β-NbNO (+0.5% (010) biaxial strain) was studied in HSE06 hybrid DFT, where its volume per atom equals 10.6 Å³ per atom. As measured, unstrained NbNO (P21/c) has a volume of 10.65 Å³/atom (diffraction).
orthorhombic iron dicarbide [Immm] was studied in r2SCAN meta-GGA, where its average DOS within approximately ±0.4 eV of the Fermi level equals 0.159 states/eV per atom and its highest phonon frequency at q = 0 for the cell used in the calculation equals 1434 1/cm.
Within r2SCAN meta-GGA, trigonal MgZn3O4 (magnesium zinc oxide) [P3m1] (+2.25% [0001] uniaxial strain) is found to have a volume per atom of 12.0 Å³ per atom.
Within r2SCAN meta-GGA, tetragonal dimagnesium silicate [I-42d] (under 6 GPa) is found to have a static dielectric constant ε_0 of 7.8. When Mg2SiO4 (forsterite, Pnma) at ambient pressure is measured, the static permittivity is 6.2 (298 K).
tetragonal intermetallic ZrNbAl [I4/mmm] was studied in HSE06 hybrid DFT, where its calculated E_g equals 0.00 eV.
Within DFT (PBEsol), tetragonal intermetallic NiAu4Cu2 [I4/mmm] is found to have a volume per atom of 15.4 Å³ per atom.
tetragonal Cs2SrMnI2Br4 [I4/mmm] was studied in r2SCAN+rVV10, where its volume per atom equals 38.4 Å³ per atom.
rhombohedral CdZn4S5 (cadmium zinc sulfide) [R3m] was studied in DFT (PBEsol), where its directionally averaged long-wavelength refractive index equals 2.482.
SrSn3O4 [P-62c] was studied in r2SCAN meta-GGA, where its directionally averaged hole effective mass (harmonic mean) equals 0.877 mₑ.
Within r2SCAN meta-GGA, orthorhombic intermetallic VAl [Cmmm] (remark: doubtful) is found to have a length of lattice vector a of 3.565 Å.
trigonal RbNaTeI6 [P312] was studied in DFT (PBEsol), where its volume per atom equals 46.8 Å³ per atom.
monoclinic K2HfCl2I4 [C2/m] was studied in LAK (remark: doubtful: it includes the strain energy of another functional's geometry), where its heat of formation equals -1.78 eV atom⁻¹.